First-principles data

Task: estimate the r2SCAN+rVV10 result for Au4 F4 S2 Sn1 in P4/mnc, tetragonal.
Answer: average volume per atom 23.4 Å³/atom

Q: What does r2SCAN meta-GGA give for BiCu6O8 in Fm-3m?
A: The average volume per atom is 13.4 Å³/atom.

Task: estimate the r2SCAN meta-GGA result for ScTiNb2C3N in R3m.
Answer: average volume per atom 11.0 Å³/atom

Task: estimate the r2SCAN meta-GGA result for Ag1 K7 O12 Si4 in Pm, monoclinic.
Answer: average volume per atom 16.2 Å³/atom

Task: estimate the r2SCAN meta-GGA result for Al1 Mn2 Ta1 in Fm-3m, cubic.
Answer: average volume per atom 14.5 Å³/atom

Task: estimate the r2SCAN meta-GGA result for half-Heusler ScPdSb in F-43m, cubic.
Answer: average volume per atom 21.3 Å³/atom

Task: estimate the r2SCAN+U result for Cu3Ge2Nb2O12 in C2/m.
Answer: average volume per atom 10.5 Å³/atom

Task: estimate the r2SCAN meta-GGA result for Ga1 Ni2 Si1 in Fm-3m, cubic.
Answer: average volume per atom 11.4 Å³/atom

Task: estimate the r2SCAN+rVV10 result for Hf1 O1 Se1 in P213, cubic.
Answer: average volume per atom 16.1 Å³/atom

Q: What does r2SCAN+rVV10 give for In1 O11 P4 in P-1, triclinic?
A: The average volume per atom is 12.9 Å³/atom.

Q: What does r2SCAN+rVV10 give for Na4 S20 W5 in P1, triclinic?
A: The average volume per atom is 23.3 Å³/atom.

Task: estimate the r2SCAN+rVV10 result for Mg1 N2 W1 in P21/m, monoclinic.
Answer: average volume per atom 9.9 Å³/atom

Task: estimate the r2SCAN+rVV10 result for Zn26ZrSe27 in F-43m.
Answer: average volume per atom 22.8 Å³/atom

Q: What does r2SCAN meta-GGA give for Hf2TaC2Sb in P63/mmc?
A: The average volume per atom is 15.1 Å³/atom.

Task: estimate the HSE06+D3 result for I8 Mg3 Ru1 in P2/m, monoclinic.
Answer: average volume per atom 30.7 Å³/atom

Q: What does r2SCAN meta-GGA give for In1 N2 O1 Sc4 Sr1 in Cmcm, orthorhombic?
A: The average volume per atom is 17.3 Å³/atom.

Q: What does r2SCAN meta-GGA give for BiAl(BO3)2 in R-3c?
A: The average volume per atom is 10.2 Å³/atom.

Q: What does r2SCAN meta-GGA give for As1 Ir16 O48 Y7 in Cm, monoclinic?
A: The average volume per atom is 12.3 Å³/atom.

Task: estimate the r2SCAN meta-GGA result for Te4 Ti5 in I4/m, tetragonal.
Answer: average volume per atom 23.2 Å³/atom
Experimentally, Te4 Ti5 (I4/m) has a volume of 21.65 Å³/atom (diffraction).

Q: What does r2SCAN meta-GGA give for TaW2Co2NiB3 in Pnma?
A: The average volume per atom is 10.3 Å³/atom.

Q: What does r2SCAN meta-GGA give for Ni2CuSi in P4/mmm?
A: The average volume per atom is 10.8 Å³/atom.

Task: estimate the r2SCAN meta-GGA result for As1 Cu3 S4 in Pmn21, orthorhombic.
Answer: average volume per atom 18.1 Å³/atom
In experiments on it, the volume is 18.37 Å³/atom (diffraction).

Q: What does HSE06+D3 give for Po1 Se1 Te2 Zn4 in I-4, tetragonal?
A: The average volume per atom is 26.8 Å³/atom.

Q: What does r2SCAN+U give for Ba1 Ni4 O8 in R-3m, rhombohedral?
A: The average volume per atom is 13.7 Å³/atom.

Q: What does r2SCAN meta-GGA give for La4MgBi2 in I-42d?
A: The average volume per atom is 34.9 Å³/atom.

Q: What does r2SCAN+rVV10 give for As6 Be3 Ge2 Si1 in Pna21, orthorhombic?
A: The average volume per atom is 19.3 Å³/atom.

Task: estimate the r2SCAN+rVV10 result for Hg3Ge23 in Pm-3n.
Answer: average volume per atom 22.8 Å³/atom

Task: estimate the r2SCAN+U result for Fe4 La1 Mn3 O12 in Im-3, cubic.
Answer: average volume per atom 10.5 Å³/atom

Task: estimate the HSE06 hybrid DFT result for Zn7TlInGe7As16 in P1.
Answer: average volume per atom 23.5 Å³/atom

Q: What does r2SCAN+rVV10 give for Sc3Zr4Ge6Te in Pmmn?
A: The average volume per atom is 19.6 Å³/atom.

Task: estimate the HSE06 hybrid DFT result for Ca3 Cd1 O4 in I4/mmm, tetragonal.
Answer: average volume per atom 13.6 Å³/atom

Task: estimate the r2SCAN meta-GGA result for Hf2 Li1 S6 Sc1 in P-31m, trigonal.
Answer: average volume per atom 21.7 Å³/atom